First-principles data

H₃F₆N (#1) was studied in HSE06, where its calculated least direct gap equals 9.25 eV.
Within HSE06, GeSF₂ (#36) is found to have a calculated least direct gap of 4.82 eV.
Cs₂BIBr₆ (#15) was studied in HSE06, where its calculated least direct gap equals 3.61 eV.
Within r2SCAN+rVV10, cesium dibromoiodide (#63) is found to have a calculated least direct gap of 2.10 eV.
LuK₂SbSe₄ (#10) was studied in HSE06, where its calculated least direct gap equals 2.02 eV.
shannonite (dilead oxycarbonate) was studied in HSE06, where its calculated least direct gap equals 4.56 eV and its calculated band gap with spin-orbit coupling equals 4.15 eV.
half-Heusler SnAuSc was studied in HSE06, where its calculated least direct gap equals 1.68 eV.
Within r²SCAN, SnPb₂IF₅ (#8) is found to have a calculated least direct gap of 3.15 eV.
Within HSE06, CuMn₇Si₁₃ (#9) is found to have a calculated least direct gap of 1.21 eV.
Within vdW-DF3-opt2, AlCl₃F₆ (#148) is found to have a calculated least direct gap of 2.23 eV.
Al₃Zn₂Sb₃Se₂ (#44) was studied in HSE06, where its calculated least direct gap equals 1.56 eV, its density equals 4.54 g/cm³ and its energy above competing phases equals 19 meV/atom.
Within HSE06, mercury(II) molybdate (#88) is found to have a calculated least direct gap of 3.19 eV.
Within HSE06, AuNaI₂ (#166) is found to have a calculated least direct gap of 4.07 eV, a density of 4.48 g/cm³ and an energy above competing phases of 29 meV/atom.
chalcopyrite CaGeN₂ was studied in HSE06, where its calculated least direct gap equals 4.09 eV and its density equals 4.44 g/cm³.
orthorhombic indium monosulfide was studied in HSE06, where its calculated least direct gap equals 2.42 eV. In experiments on it, the smallest direct gap is 2.58 eV (orthorhombic, single crystal, 10 K, optical absorption).
Within HSE06, ZrO(SO4) (I-4m2) is found to have a calculated least direct gap of 5.31 eV.
Within HSE06, TiCoKO₄ (#5) is found to have a calculated least direct gap of 4.28 eV.
Sn₆SiF₁₆ (#15) was studied in HSE06, where its calculated least direct gap equals 4.77 eV.
Within HSE06, lithium hydride (#194) is found to have a calculated least direct gap of 4.05 eV.
RbTaO3 (R3m) was studied in HSE06, where its calculated least direct gap equals 4.51 eV and its calculated band gap with spin-orbit coupling equals 3.78 eV.
TlCaYSe3 (Imm2) was studied in HSE06, where its calculated least direct gap equals 1.89 eV.
VRuAs (F-43m) was studied in HSE06, where its calculated least direct gap equals 1.93 eV.
Within GGA-PBEsol, AlRbSi₂O₆ (#20) is found to have a calculated least direct gap of 4.86 eV.
Within HSE06, InCd₂Li₃S₄ (#164) is found to have a calculated least direct gap of 2.06 eV, a density of 3.85 g/cm³ and an energy above competing phases of 130 meV/atom.